Calculated properties

ScInGa2N4 in P3m1, trigonal, under 4.5 GPa pressure | DFT (PBEsol) | lowest optical phonon at the zone centre (negative if imaginary) 73.18 cm⁻¹ | mean lattice thermal conductivity at 300 K 50.23 W/(m K) | lattice thermal conductivity across the c axis at 300 K 62.49 W/(m K) | lattice thermal conductivity along the c axis at 300 K 25.70 W/(m K) | mean lattice thermal conductivity at 300 K with a single isotope of each element 52.54 W/(m K)
MnFe2Pb3 in Cmmm, orthorhombic | r2SCAN meta-GGA | density 10.24 g/cm³ | mean distance to the nearest neighbour 2.794 Å | lattice constant a 5.513 Å | lattice constant b 9.728 Å | lattice constant c 4.768 Å | mean distance from the Pb site to its 6 nearest neighbours 2.844 Å
Ag2ZnSiS2Te2 in Fmm2 | rev-vdW-DF2 | volume 26 Å³/atom
pyrite-type GeN2 in Pa-3, cubic, under 20 GPa pressure | AM05 | computed smallest direct gap 3.795 eV
CsNaZnO2 in C2/c, monoclinic | r2SCAN meta-GGA | lattice constant a 6.508 Å | lattice constant b 10.36 Å | lattice constant c 5.612 Å | density 5.088 g/cm³ | mean distance to the nearest neighbour 2.265 Å | β of the conventional cell 119.1 °
VFe3 in Pm-3m, cubic, -0.5% uniaxial strain parallel to [111] | r2SCAN meta-GGA (remark: doubtful) | lattice constant a 3.649 Å | density 7.466 g/cm³ | mean distance to the nearest neighbour 2.568 Å | shortest distance from V to its first shell of neighbours 2.568 Å | longest distance from V to its first shell of neighbours 2.593 Å | mean transverse strain 0.957 %
TaRhCoZn in I-4m2, at 20 GPa | HSE06 hybrid DFT | volume 13 Å³/atom
Lu3HfPd4 in Cm, monoclinic, +1.6% uniaxial strain parallel to [001] | PET-OMat-S (machine-learned potential) (remark: without LO-TO splitting) | highest zone-center phonon 151 cm-1
BeMgGeTe4 in I-4, tetragonal | DFT (PBEsol) | hole mass (harmonic mean over directions) 0.254 m_e | shear modulus (Hill average) 16.97 GPa | Young's modulus (Hill average) 43.49 GPa | elastic constant C11 45.96 GPa | elastic constant C12 21.23 GPa
ZnO | SevenNet-l3i5 (machine-learned potential) | volume 12 Å³/atom [measured: volume 11.90 Å³/atom (293 K, diffraction)]
PtZnIn in F-43m, cubic | SG4 | lowest optical phonon at the zone centre (negative if imaginary) 139.6 cm⁻¹
SrZnOTe in P63mc, +0.75% biaxial strain in the (10-10) plane | DFT (PBEsol) | computed band gap 1.8 eV
CdHgSeTe in P3m1, trigonal | HSE06 hybrid DFT | computed smallest direct gap 0.216 eV
Ba2CdB2O6 in C2/m, +2% uniaxial strain along [010] | N12 | mean electronic relative permittivity 3.430 | long-wavelength refractive index (mean over directions) 1.852
NbWSSe3 in P3m1 | r2SCAN+D3(BJ) | lattice constant a 3.347 Å | lattice constant c 12.75 Å | density 7.327 g/cm³ | mean distance to the nearest neighbour 2.519 Å
Fe5Ga in C2/m, monoclinic | MN15-L | magnetic moment 2.2 μB/atom